Simulation summary

- orthorhombic ZrCo2O6 (Pbcn): HSE06 hybrid DFT calculated energy gap 1.10 eV
- LiI (Fm-3m): HSE06 hybrid DFT calculated energy gap 5.31 eV; vs experiment: optical gap 5.94 eV (lowest exciton peak)
- orthorhombic CdMgBaTe3 (Cmcm): G0W0 with spin-orbit coupling calculated energy gap 2.10 eV
- rhombohedral Ba5K2F12 (R-3m): HSE06 hybrid DFT calculated energy gap 7.68 eV
- monoclinic ZrMg3Li2O6 (C2/m): an optimally tuned hybrid with spin-orbit coupling calculated energy gap 7.60 eV
- orthorhombic CdMg2TeSe2 (Cmc21): HSE06 hybrid DFT calculated energy gap 2.82 eV
- monoclinic SnSr3Se2S2 (Cm): G0W0 with spin-orbit coupling calculated energy gap 1.78 eV
- triclinic N2H10ThW6S16Cl12 (P-1): HSE06+D3 calculated energy gap 2.99 eV
- trigonal Hf2YKTe2O12 (P-3): HSE06 hybrid DFT calculated energy gap 4.89 eV
- trigonal Hf6Sc2CuLi2Te8Se8 (P3m1), spin-paired calculation: r2SCAN+rVV10 calculated energy gap 0.00 eV
- monoclinic W3CsS7 (C2): G0W0 with spin-orbit coupling calculated energy gap 2.07 eV
- tetragonal ordered RbMg0.5Cd0.5F3 (P4/mmm): DD-r2SCANH with spin-orbit coupling calculated energy gap 10.06 eV
- triclinic PaAlBr4Cl3F (P1): HSE06 hybrid DFT calculated energy gap 3.23 eV
- NaBa2La4Zn14Al6 (I4/mmm): r2SCAN+rVV10 calculated energy gap 0.00 eV
- r-boron nitride: HSE06 hybrid DFT calculated energy gap 5.55 eV; vs experiment: optical gap 5.95 eV (3-layer polytype, 8 K, micro-photoluminescence)
- trigonal NaB3N (P-3m1): HSE06 hybrid DFT calculated energy gap 2.33 eV
- rhombohedral Gd2NH (R-3m): r2SCAN meta-GGA calculated energy gap 0.00 eV
- SrSc7In7SnF48 (P1): r2SCAN0 calculated energy gap 8.84 eV
- orthorhombic calcium erbium sulfide (CaEr2S4) (Pnma): HSE06 hybrid DFT (remark: 4f levels left out) calculated energy gap 2.43 eV
- triclinic RuSbS (P1), spin-paired calculation: r2SCAN+rVV10 calculated energy gap 0.00 eV
- tetragonal HfCdCu2S4 (I-4): HSE06 hybrid DFT calculated energy gap 2.46 eV
- cubic Pd3HoS4 (Pm-3n): r2SCAN meta-GGA (remark: 4f levels left out) calculated energy gap 0.00 eV
- triclinic W8SnSr15O40 (P1), start: r²SCAN: GW (G0W0@r2SCAN) calculated energy gap 4.21 eV
- tetragonal GaCu6Ge (P4/mmm): r2SCAN meta-GGA calculated energy gap 0.00 eV